Formula & Symmetry & System & Method & Calculated energy gap [eV] & observed \\
\hline
InHg & #166 & - & r2SCAN meta-GGA & 0.00 & band gap = 0 eV (a metal, no gap) \\
SiC & P-6m2 & +2.4% biaxial strain in the (0001) plane & GFN1-xTB (tight binding) & 2.02 & unstrained SiC (P63mc): band gap = 3.33 eV (optical) \\
β-Ga2O3 & C2/m & +4.5% uniaxial strain along [100], other dimensions held & HSE06@PBE & 3.62 & unstrained Ga2O3 (C2/m): band gap = 4.8 eV (approximate) \\
In2S3 & Cc & - & HSE06 hybrid DFT & 2.66 & In2S3 (beta, tetragonal, I41/amd): band gap = 2.0 eV (single crystal, optical absorption) \\
ZrCl4 & P2/c & - & HSE06@PBE & 5.18 & - \\
Co$_2$BaAsPO$_8$ & #146 & (0001) in-plane biaxial strain of -1% & DFT-LDA & 0.00 & - \\
InSbPAs & #25 & (010) in-plane biaxial strain of -0.75% & DFT (PBE) & 0.00 & - \\
cuprite copper(I) oxide & - & - & HSEsol & 2.05 & band gap = 2.1 eV (cuprite) \\
MoSeTe & P-6m2 & -1% biaxial strain in the (0001) plane & HSE06@PBE & 1.09 & - \\
YScAl2O6 & P21/c & at 7.5 GPa & DFT (PBE) & 3.55 & - \\
gamma-titanium monohydride & #131 & at 10 gigapascals & DFT (PBE) & 0.00 & - \\
tetragonal PbTiO3 & P4mm & +2% biaxial strain in the (001) plane & r2SCANh & 3.00 & - \\
SbNbCl$_4$I$_4$ & #44 & - & rev-vdW-DF2 & 0.29 & - \\
BaCaTi$_2$O$_6$ & P4/mmm & +5.4% shear strain between [110] and [001] & HSE06 hybrid DFT & 3.24 & - \\
CdTiO3 & R3c & - & PBE0 & 4.86 & CdTiO3 (Pnma): band gap = 2.8 eV (powder, diffuse reflectance) \\
beta-Si3N4 & P63/m & - & PBE+D3 & 4.21 & Si3N4 (amorphous): band gap = 5.0 eV (298 K) \\
Sn$_4$S$_2$SeTe & #6 & - & HSE06 hybrid DFT & 0.81 & - \\
Sn$_6$PAs$_3$ & #166 & at 2 gigapascals & DFT (PBEsol) & 0.00 & - \\
vacancy-ordered double perovskite Cs2PtCl6 & Fm-3m & +0.5% uniaxial strain along [111] & DFT-LDA & 1.87 & unstrained Cs2PtCl6 (Fm-3m): optical gap = 2.16 eV (powder) \\
Zn$_2$MgTe$_3$ & #156 & (11$\bar{2}$0) in-plane biaxial strain of +0.8% & HSE06@PBE & 2.03 & - \\
titanium dioxide (TiO$_2$) & #152 & -0.5% axial strain in the [11$\bar{2}$0] direction & r2SCAN meta-GGA & 3.90 & TiO2 (TiO2(B)): band gap = 3.0 eV (n-type) \\
W$_2$TaTiN$_4$ & #10 & at 2.5 gigapascals & MS2 & 0.00 & - \\
CsBrF & #139 & - & HSE06@PBE & 3.84 & - \\
CdHgSSe & #160 & - & r2SCAN meta-GGA & 0.21 & - \\
Ru$_2$TaTi & #225 & at 12 gigapascals & DFT-LDA & 0.00 & - \\
InAlPAs & Pmm2 & - & PBE0@PBE & 2.43 & - \\
BiPdAuIn & #216 & cell parameters taken from InAuPdSn & DFT (PBE) & 0.00 & - \\
SnPb$_6$S$_7$ & #166 & at 4.5 gigapascals & LAK & 0.63 & - \\
ScH2 & Fm-3m & on the lattice of TiH2 & DFT (PBEsol) & 0.00 & - \\
germanium monosulfide (GeS) & - & freestanding sheet & PW91+SOC & 1.75 & - \\
Rb2TaNbO6 & Fm-3m & - & SCAN & 2.19 & - \\
Ga$_3$AlO$_6$ & #146 & - & HSE06@PBE & 4.66 & Al0.5Ga1.5O3 (alloy, monoclinic beta, C2/m): band gap = 5.15 eV (film, XPS energy loss onset) \\